Crystal & Symmetry & Case & Functional & Result & expt. \\
\hline
Y4Ag4Se3STe4 & #6 & under +5.4% shear between [001] and [010] & DFT-HSE06 & calculated smallest direct gap 2.215 eV; hole mass (harmonic mean over directions) 0.621 m_e; energy relative to the unstrained cell 5.503 meV/atom; shear stress 1.185 GPa & - \\
ScSb3Se4Te2 & #8 & - & revPBE0 & calculated smallest direct gap 1.776 eV & - \\
NS2 & #102 & pressurized to 2 GPa & HSE06+D3(BJ) & calculated smallest direct gap 2.099 eV & - \\
Ca3Ga2O6 & #139 & - & DFT-PBEsol & calculated smallest direct gap 2.501 eV & - \\
Sn2Pb2GeSTe4 & #44 & +1% (001) biaxial strain, out-of-plane dimension fixed & HSE06@PBE & calculated smallest direct gap 0.980 eV & - \\
helium (He) & #229 & - & HSEsol & calculated smallest direct gap 21.08 eV & - \\
CsPo & #55 & (001) plane strained biaxially by +2% & DFT-PBEsol & calculated smallest direct gap 0.739 eV & - \\
CsInCl3 & R-3 & - & DFT-HSE06 & calculated smallest direct gap 2.726 eV & CsInCl3 (charge-ordered distorted double perovskite, I4/m): optical gap = 2.9 eV (300 K, optical absorbance in diamond anvil cell) \\